DFT results

HgZnS<sub>2</sub> (P3m1, no. 156) by PBE -> a-axis lattice constant 4.023 Å, c lattice constant 20.08 Å
Mg2Zn3O5 (Cm), Fe substituting for Zn (site 3 of 3), 1 in 9 by PBEsol -> a-axis lattice constant 10.74 Å, length of lattice vector b 3.247 Å, c lattice constant 7.888 Å, mean dopant–neighbour distance over the 4 closest atoms 1.963 Å, volumetric strain based on volume per atom 0.354 %
HfTi<sub>3</sub>O<sub>8</sub> (P2/m, no. 10), Nb<sub>Ti</sub> center (site 1 of 2), substituted fraction x = 1/6 by PBEsol -> a-axis lattice constant 4.675 Å, length of lattice vector b 3.032 Å, c lattice constant 9.339 Å, mean dopant–neighbour distance over the 6 closest atoms 1.994 Å, volumetric strain based on volume per atom 1.791 %
InAl<sub>2</sub>N<sub>3</sub> (Cm, no. 8) by LDA -> a-axis lattice constant 11.90 Å, length of lattice vector b 3.210 Å, c lattice constant 7.612 Å, crystallographic density D<sub>x</sub> 4.980 g/cm3, mean distance to the closest neighbouring atom 1.919 Å, ∠(a, c) of the conventional cell 104.8 deg
CuAlSSe (R3m, no. 160), Pt<sub>Cu</sub> center, 14.3% Pt-doped by r2SCAN -> a-axis lattice constant 3.844 Å, c lattice constant 19.02 Å, mean dopant–neighbour distance over the 3 closest atoms 2.410 Å, volumetric strain based on volume per atom 0.501 %
Cu<sub>2</sub>NF (P-4m2, no. 115), O<sub>F</sub> center, 25% O-doped by r2SCAN -> a-axis lattice constant 2.882 Å, c lattice constant 5.415 Å, mean dopant–neighbour distance over the 4 closest atoms 2.024 Å, volumetric strain based on volume per atom -3.091 %
Ba<sub>2</sub>ZrSnO<sub>6</sub> (P4/mmm, no. 123) by PBE -> a-axis lattice constant 4.213 Å, c lattice constant 8.355 Å, crystallographic density D<sub>x</sub> 6.500 g/cm3, mean distance to the closest neighbouring atom 2.264 Å, Zr–neighbour distance averaged over the 6 closest atoms 2.107 Å
GeSi<sub>2</sub>C<sub>2</sub>Sn (I-4m2, no. 119), Bi<sub>Sn</sub> center, substituted fraction x = 1/5 by PBE -> a-axis lattice constant 3.547 Å, c lattice constant 15.30 Å, mean dopant–neighbour distance over the 4 closest atoms 2.300 Å, volumetric strain based on volume per atom 1.462 %
strontium digallide (P6/mmm, no. 191), Ca<sub>Sr</sub> center, substituted fraction x = 1/8 by PBEsol -> a-axis lattice constant 4.298 Å, c lattice constant 4.696 Å, mean dopant–neighbour distance over the 12 closest atoms 3.393 Å, volumetric strain based on volume per atom -1.203 %
3C-silicon carbide by PBE -> a-axis lattice constant 4.386 Å, crystallographic density D<sub>x</sub> 3.156 g/cm3, mean distance to the closest neighbouring atom 1.899 Å, shortest distance between non-H atoms 1.899 Å [expt.: a = 4.359 Å (β (fcc)), density 3.2 g/cm³ (cubic, 298 K)]
Ga2TeSe (P3m1), Br substituting for Se (site 3 of 4), 1 in 12 by PBE+D3(BJ) -> a-axis lattice constant 3.949 Å, c lattice constant 32.46 Å, mean dopant–neighbour distance over the 3 closest atoms 2.724 Å, volumetric strain based on volume per atom 0.489 %
zinc-blende tin carbide by PBEsol -> a-axis lattice constant 5.034 Å, crystallographic density D<sub>x</sub> 6.806 g/cm3, mean distance to the closest neighbouring atom 2.180 Å, shortest distance between non-H atoms 2.180 Å
CoNi<sub>2</sub>B<sub>3</sub> (C2/m, no. 12) by PBE -> a-axis lattice constant 7.293 Å, length of lattice vector b 2.931 Å, c lattice constant 8.970 Å, crystallographic density D<sub>x</sub> 7.232 g/cm3, mean distance to the closest neighbouring atom 1.940 Å, ∠(a, c) of the conventional cell 90.14 deg
TiFe<sub>6</sub>Ge<sub>6</sub> (P6/mmm, no. 191) by PBE -> a-axis lattice constant 5.024 Å, c lattice constant 8.066 Å [expt.: a = 4.998, c = 7.987 Å (2 K, powder neutron diffraction)]
silver (Fm-3m, no. 225), Fe<sub>Ag</sub> center, 6.25% Fe-doped by PBE -> a-axis lattice constant 4.129 Å, mean dopant–neighbour distance over the 12 closest atoms 2.888 Å, volumetric strain based on volume per atom -1.335 %
SnGeO<sub>4</sub> (Cmmm, no. 65) by PBEsol -> a-axis lattice constant 6.451 Å, length of lattice vector b 6.563 Å, c lattice constant 3.060 Å, crystallographic density D<sub>x</sub> 6.546 g/cm3, mean distance to the closest neighbouring atom 1.929 Å, Ge–neighbour distance averaged over the 6 closest atoms 1.924 Å
SnGeSSe (R3m) by r2SCAN -> a-axis lattice constant 3.981 Å, c lattice constant 21.55 Å, crystallographic density D<sub>x</sub> 5.093 g/cm3, mean distance to the closest neighbouring atom 2.675 Å, closest atom–atom distance 2.654 Å
InGaAlSb<sub>3</sub> (P1, no. 1), Mg<sub>In</sub> center (site 1 of 2), substituted fraction x = 1/4 by r2SCAN -> a-axis lattice constant 4.348 Å, length of lattice vector b 7.316 Å, c lattice constant 11.84 Å, mean dopant–neighbour distance over the 4 closest atoms 2.777 Å, volumetric strain based on volume per atom -0.788 %
Si2CGe (P3m1), B substituting for C (site 2 of 2), 25% B by PBE -> a-axis lattice constant 3.474 Å, c lattice constant 12.00 Å, mean dopant–neighbour distance over the 4 closest atoms 2.047 Å, volumetric strain based on volume per atom 1.073 %
Hf<sub>4</sub>CN (Cmmm, no. 65), vanadium incorporated on the hafnium sublattice (next to 1 C and 2 N), 25% V-doped by r2SCAN -> a-axis lattice constant 7.101 Å, length of lattice vector b 7.615 Å, c lattice constant 3.205 Å, mean dopant–neighbour distance over the 3 closest atoms 2.050 Å, volumetric strain based on volume per atom -8.145 %
boron nitride (F-43m, no. 216) by PBE -> a-axis lattice constant 3.625 Å [expt.: a = 3.616 Å (cubic, 300 K)]
cubic barium stannate, K<sub>Ba</sub> center, 12.5% K-doped by PBE -> a-axis lattice constant 4.172 Å, mean dopant–neighbour distance over the 12 closest atoms 3.004 Å, volumetric strain based on volume per atom -0.198 %
Ga<sub>5</sub>N<sub>3</sub>As<sub>2</sub> (Cm, no. 8) by PBE -> a-axis lattice constant 6.124 Å, length of lattice vector b 3.541 Å, c lattice constant 14.99 Å, crystallographic density D<sub>x</sub> 5.574 g/cm3, mean distance to the closest neighbouring atom 2.093 Å, N–neighbour distance averaged over the 4 closest atoms 2.080 Å
AgAsO<sub>3</sub> (C2/c, no. 15) by PBE -> a-axis lattice constant 11.46 Å, length of lattice vector b 11.08 Å, c lattice constant 5.202 Å, crystallographic density D<sub>x</sub> 4.833 g/cm3, mean distance to the closest neighbouring atom 1.809 Å, ∠(a, c) of the conventional cell 106.4 deg
AlBNP (P-6m2, no. 187), Ti<sub>Al</sub> center, doped with 8.33% titanium, biaxially strained by +1.5% in the ordered crystal's own (0001) plane by PBE+D3(BJ) -> a-axis lattice constant 3.208 Å, c lattice constant 6.305 Å, mean dopant–neighbour distance over the 3 closest atoms 1.900 Å, volumetric strain based on volume per atom -2.200 %
LaY2AlO6 (R3), N substituting for O (next to 1 Al, 1 La and 2 Y), 8.33% N by r2SCAN -> a-axis lattice constant 5.619 Å, c lattice constant 14.85 Å, mean dopant–neighbour distance over the 4 closest atoms 2.260 Å, volumetric strain based on volume per atom 0.835 %
W3MoSe8 (Pmm2), Br substituting for Se (site 4 of 4), 12.5% Br by PBE+D3(BJ) -> a-axis lattice constant 3.273 Å, length of lattice vector b 12.99 Å, c lattice constant 5.660 Å, mean dopant–neighbour distance over the 3 closest atoms 2.651 Å, volumetric strain based on volume per atom 1.097 %
La6GaAs (P4/mmm), Si substituting for As, 1 in 4 by PBE -> a-axis lattice constant 4.915 Å, c lattice constant 9.787 Å, mean dopant–neighbour distance over the 12 closest atoms 3.432 Å, volumetric strain based on volume per atom 0.121 %
3R-MoSSe (R3m, no. 160) by PBE+D3(BJ) -> a-axis lattice constant 3.217 Å, c lattice constant 18.46 Å
Ge<sub>2</sub>SSe<sub>3</sub> (P3m1, no. 156), P<sub>Se</sub> center (site 1 of 3), substituted fraction x = 1/12 by PBE+D3(BJ) -> a-axis lattice constant 3.524 Å, c lattice constant 11.89 Å, mean dopant–neighbour distance over the 3 closest atoms 2.429 Å, volumetric strain based on volume per atom -1.073 %
Pt<sub>3</sub>Ni<sub>3</sub>Al<sub>2</sub> (Pmmm, no. 47), Fe<sub>Al</sub> center (next to 8 Ni and 4 Pt), biaxial ε<sub>∥</sub> = +2.4% on (001), 25% Fe by PBE -> a-axis lattice constant 3.729 Å, length of lattice vector b 3.930 Å, c lattice constant 7.369 Å, mean dopant–neighbour distance over the 12 closest atoms 2.626 Å, volumetric strain based on volume per atom -0.110 %
TaMo (Cmmm, no. 65) by PBE -> a-axis lattice constant 3.239 Å, length of lattice vector b 4.661 Å, c lattice constant 4.482 Å